Computed values

crystal	space group	system	theory	remark	result	experimental value
SnSi5C4Ge2	P3m1	Al substituting for Si (site 4 of 5), 1 in 15	DFT (PBEsol)	-	lattice parameter a 3.358 angstrom; c-axis length 17.46 angstrom; average distance from the dopant site to its 4 nearest neighbors 2.108 angstrom; ΔV/V (per-atom volumes) 0.350 %	-
In5AlAs2Sb4	Pm, monoclinic	-	DFT (r2SCAN)	-	lattice parameter a 7.763 angstrom; cell length b 4.485 angstrom; c-axis length 10.98 angstrom; density 5.374 g/cm3; mean nearest-neighbor separation 2.676 angstrom; conventional unit-cell parameter β 90.12 degrees	-
ordered GaP0.2As0.8	R3m, rhombohedral	bismuth on the arsenic site (site 1 of 4), 25% Bi	DFT (PBEsol)	-	lattice parameter a 4.056 angstrom; c-axis length 50.13 angstrom; average distance from the dopant site to its 4 nearest neighbors 2.654 angstrom; ΔV/V (per-atom volumes) 7.524 %	-
MnCo	Pm-3m, cubic	-	DFT (r2SCAN)	-	lattice parameter a 2.843 angstrom	-
PtCuAl4	I422, tetragonal	-	DFT (PBE)	-	lattice parameter a 6.135 angstrom; c-axis length 4.995 angstrom	-
GaAl5N6	R3, rhombohedral	lead on the gallium site, 1 in 4	DFT (PBE)	-	lattice parameter a 5.484 angstrom; c-axis length 15.33 angstrom; average distance from the dopant site to its 4 nearest neighbors 2.265 angstrom; ΔV/V (per-atom volumes) 2.530 %	-
B2 AlRu	Pm-3m, cubic	-	DFT (r2SCAN)	-	lattice parameter a 2.982 angstrom	a = 2.992 Å (diffraction)
HgCd2S2Se	P3m1, trigonal	-	DFT (PBE)	-	lattice parameter a 4.273 angstrom; c-axis length 10.49 angstrom	-
Sn2SeS3	P-3m1	-	PBE+D3(BJ)	-	lattice parameter a 7.421 angstrom; c-axis length 5.874 angstrom	-
HfNCl	Pmmn	-	PBE+D3(BJ)	-	lattice parameter a 3.476 angstrom; cell length b 4.120 angstrom; c-axis length 8.020 angstrom; density 6.591 g/cm3; mean nearest-neighbor separation 2.276 angstrom; average layer-to-layer distance 8.020 angstrom	-
TiPdSi2	Pmn21, orthorhombic	-	DFT (PBEsol)	-	lattice parameter a 3.911 angstrom; cell length b 5.724 angstrom; c-axis length 5.042 angstrom; density 6.193 g/cm3; mean nearest-neighbor separation 2.529 angstrom; minimum interatomic distance 2.508 angstrom	-
SrHg	Pm-3m, cubic	gallium on the mercury site, 1 in 16	DFT (r2SCAN)	-	lattice parameter a 3.962 angstrom; average distance from the dopant site to its 8 nearest neighbors 3.400 angstrom; ΔV/V (per-atom volumes) -0.320 %	-
BaSrZn2Ge2	P-6m2, hexagonal	-	DFT (PBE)	-	lattice parameter a 4.388 angstrom; c-axis length 9.629 angstrom	-
A15 V3Sn	-	lead on the tin site, 25% Pb	DFT (r2SCAN)	-	lattice parameter a 4.954 angstrom; average distance from the dopant site to its 12 nearest neighbors 2.805 angstrom; ΔV/V (per-atom volumes) 0.908 %	-
NaPO2	Imm2, orthorhombic	-	DFT (PBEsol)	-	lattice parameter a 3.446 angstrom; cell length b 5.805 angstrom; c-axis length 6.143 angstrom; density 2.323 g/cm3; mean nearest-neighbor separation 1.764 angstrom; average distance from P to its 2 nearest neighbors 1.525 angstrom	-
MoSSe	P-6m2	Cr substituting for Mo (next to 6 S), under -0.75% of biaxial strain in the (0001) plane, 12.5% Cr	rev-vdW-DF2	doubtful	lattice parameter a 3.185 angstrom; c-axis length 12.71 angstrom; average distance from the dopant site to its 6 nearest neighbors 2.338 angstrom; ΔV/V (per-atom volumes) -0.525 %	-
FeNi3B4	Pm, monoclinic	cobalt on the iron site, 1 in 4	DFT (PBEsol)	-	lattice parameter a 3.904 angstrom; cell length b 2.967 angstrom; c-axis length 5.653 angstrom; average distance from the dopant site to its 7 nearest neighbors 2.109 angstrom; ΔV/V (per-atom volumes) -0.097 %	-
Sn4As3	R-3m, rhombohedral	gallium on the tin site (3-fold site), 1 in 16	DFT (PBE)	-	lattice parameter a 4.120 angstrom; c-axis length 36.66 angstrom; average distance from the dopant site to its 3 nearest neighbors 2.660 angstrom; ΔV/V (per-atom volumes) -1.772 %	-
TiMo	-	(010) film, about 12 Å thick ({110} on the underlying cubic axes)	DFT (PBE)	-	lattice parameter a 3.177 angstrom; cell length b 4.308 angstrom; mean nearest-neighbor separation 2.679 angstrom; out-of-plane distance between the outermost atoms 9.314 angstrom	-
CuIn2S4	I41/amd, tetragonal	manganese on the indium site, 1 in 8	DFT (PBEsol)	-	lattice parameter a 7.322 angstrom; c-axis length 10.33 angstrom; average distance from the dopant site to its 6 nearest neighbors 2.358 angstrom; ΔV/V (per-atom volumes) -2.715 %	-
TiCrSe2	P-3m1	-	DFT (PBEsol)	-	lattice parameter a 3.565 angstrom; c-axis length 6.106 angstrom; density 6.369 g/cm3; mean nearest-neighbor separation 2.550 angstrom; minimum interatomic distance 2.537 angstrom	-
BiVS4	P-6m2, hexagonal	tin on the bismuth site, 1 in 4	PBE+D3(BJ)	-	lattice parameter a 3.444 angstrom; c-axis length 11.33 angstrom; average distance from the dopant site to its 6 nearest neighbors 2.581 angstrom; ΔV/V (per-atom volumes) -3.530 %	-
Ge2SiC	P-4m2	Sb substituting for Ge, 1 in 16	DFT (r2SCAN)	-	lattice parameter a 3.608 angstrom; c-axis length 5.151 angstrom; average distance from the dopant site to its 4 nearest neighbors 2.373 angstrom; ΔV/V (per-atom volumes) 2.188 %	-
Ga2CS	R3m	Sb substituting for S, 1 in 7	PBE+D3(BJ)	-	lattice parameter a 3.533 angstrom; c-axis length 18.71 angstrom; average distance from the dopant site to its 4 nearest neighbors 2.543 angstrom; ΔV/V (per-atom volumes) 2.784 %	-